First-principles data

Formula; Symmetry; Case; Theory; Remark; Result; experimental value
Mn3Sm2Sb4S12; No. 12; -; B3LYP; 4f moments left out; spin magnetic moment of Mn 4.36 μ_B; -
AlTa4C3 MAX phase; -; -; B3LYP; the same as without the splitting, since it is a metal in B3LYP; highest vibrational frequency at Γ including longitudinal-transverse optical splitting 682 cm-1; -
wurtzite copper hydride; -; -; PBE; -; "c33 153 GPa; c44 34.3 GPa; c66 32.4 GPa"; -
layered LiVO2; R-3m; -; rev-vdW-DF2; -; "lattice constant a 2.839 Å; c-axis lattice parameter 14.782 Å"; a = 2.841, c = 14.75 Å (layered)
L21 SnMnRh2; -; -; BEEF-vdW; -; heat of formation -0.5 eV atom⁻¹; -
spinel manganese thiochromite; -; -; r²SCANh; -; lattice constant a 10.142 Å; a = 10.129 Å (spinel)
CsCl-type thallium iodide; No. 221; -; r²SCAN+rVV10; -; cohesive energy per atom 2.62 eV atom⁻¹; cohesive energy 98.9 kcal/mol, or 2.14 eV per atom (CsCl type)
Ru2VSi; Fm-3m; -; PBE; in its own antiferromagnetic order; total magnetic moment per atom 0.0 μB per atom; -
gallium trichloride; No. 12; -; r²SCAN+D3; -; "lattice constant a 11.990 Å; lattice constant b 6.799 Å; c-axis lattice parameter 7.004 Å; interaxial angle β 125.79 °"; -
Mg2Si; Fm-3m; -; PBE; of the electrons alone, at long wavelengths; "optical refractive index 3.93; linear birefringence 0.000"; refractive index 4 (at 550 nm, approximate value)
FeSi-type manganese monosilicide; -; -; rVV10; -; total magnetic moment per atom 0.5 μB per atom; saturation moment per atom 0.2 μB (below Curie temperature)
cesium silver bismuth bromide double perovskite; -; -; B3LYP; -; theoretical bandgap 2.6 eV; band gap 2.3 eV (indirect)
manganese germanium diarsenide; No. 122; -; r²SCAN+D3; in its own antiferromagnetic order; total magnetic moment per atom 0.0 μB per atom; -
niobium iron antimonide half-Heusler; -; -; PBE+D3; -; theoretical smallest direct gap 1.22 eV; -
rocksalt strontium selenide; -; -; BLYP; -; transverse optical phonon frequency at the Γ point 117 cm-1; zone-centre TO phonon 141 cm⁻¹
cubic magnesium stannide; -; -; vdW-DF3-opt2; -; lattice constant a 6.767 Å; a = 6.763 Å (fluorite type)
titanium trisulfide; No. 11; -; r²SCAN0; -; "lattice constant a 5.018 Å; lattice constant b 3.397 Å; c-axis lattice parameter 9.031 Å; interaxial angle β 97.60 °"; a = 4.948, b = 3.379, c = 8.748 Å (single crystal, single-crystal X-ray diffraction, on the paper's own axes)
Pb2Nb2O15Se4; No. 15; -; r²SCAN0; -; theoretical smallest direct gap 4.95 eV; -
rocksalt europium telluride; -; -; r²SCANh; -; transverse optical phonon frequency at the Γ point 105 cm-1; zone-centre TO phonon 102.3 cm⁻¹ (IR measurements)
T′-phase neodymium cuprate; -; -; HSE06; 4f moments left out; spin magnetic moment of Cu 0.66 μ_B; ordered moment 0.46 μB (for Cu, at a low temperature, by neutron scattering)
rocksalt yttrium nitride; -; -; vdW-DF3-opt2; -; theoretical bandgap 0.2 eV; band gap 1.5 eV
IrAs3; Im-3; -; r²SCAN0; -; heat of formation -0.6 eV atom⁻¹; -
double perovskite cesium sodium iron chloride; No. 225; -; r²SCAN+U+rVV10; -; heat of formation -1.8 eV atom⁻¹; -
ottemannite tin sesquisulfide; -; -; SCAN; -; mean atomic volume 24 Å³/atom; volume 23.28 Å³/atom (diffraction)
PdTe2; P-3m1; on the r2SCAN+rVV10 structure; HISS; -; theoretical bandgap 0.0 eV; band gap 0 eV (C6, a metal, no gap)
zincblende zinc sulfide; -; -; r²SCAN+D3; -; ε∞ 5.43; electronic permittivity 5.13
pyrite-type manganese ditelluride; No. 205; -; r2SCAN; -; mean atomic volume 28 Å³/atom; volume 27.89 Å³/atom (diffraction)
chalcopyrite copper indium diselenide; No. 122; -; r²SCAN+D4; -; mean atomic volume 24 Å³/atom; volume 24.30 Å³/atom (293 K, diffraction)
GaPd2; No. 62; -; MACE-MPA-0 (a learned potential that was trained on PBE), at its own relaxed structure and not DFT's; -; mean atomic volume 15 Å³/atom; volume 14.54 Å³/atom (diffraction)
vanadium; No. 229; -; r2SCAN; -; lattice constant a 2.982 Å; a = 3.028 Å (bcc)
lithium lutetium fluoride; No. 88; -; revPBE; -; heat of formation -3.6 eV atom⁻¹; -
rocksalt rubidium chloride; No. 225; -; BLYP; -; heat of formation -2.1 eV atom⁻¹; formation enthalpy -105.1 kcal/mol (from solid metal and gaseous halogen)